With sX-LDA, we obtain for the rubidium silver niobium oxide Rb2AgNbO4 in I-42m a calculated electronic band gap of 3.29 eV.

Calculations on MgCd2ZnSTe3 in Amm2 with r2SCAN yield an electron band mass of 0.13 m_0.

Calculations on GaSbSeTe2 in C2/m (in the ScSbSeTe2 lattice) with r2SCAN+D3(BJ) yield a min. optical phonon freq. at Γ (imag. as negative) of 26.09 cm⁻¹.

Calculations on the barium cobalt oxide Ba2CoO3 in Immm with r2SCAN yield a net spin moment of 0.26 Bohr magnetons per atom.

Calculations on BeCdO2 in I-42d (at 12 GPa) with PBEsol yield a min. optical phonon freq. at Γ (imag. as negative) of 119.7 cm⁻¹, an average high-frequency dielectric constant of 4.694, a n_avg (long-wavelength limit, mean over directions) of 2.167 and a birefringence Δn (n_e − n_o) of -0.002.

With BEEF-vdW, we obtain for LiO2Cl in Cmcm (at 3 GPa) a volume of 13.6 A^3/atom. Measurements on LiO2Cl (P42/ncm) at ambient pressure find a volume of 14.35 Å³/atom (293 K, diffraction).

Calculations on orthorhombic AgCNS in Pnnm (-3% biaxial strain in the (001) plane, other dimensions held) with M05-2X yield a calculated minimum direct band gap of 6.095 eV.

Calculations on Ga4AsPSb2 in I-4 (+1.5% uniaxial strain along [100]) with PET-OMAD-S (machine-learned potential) yield a min. optical phonon freq. at Γ (imag. as negative) of 66.06 cm⁻¹.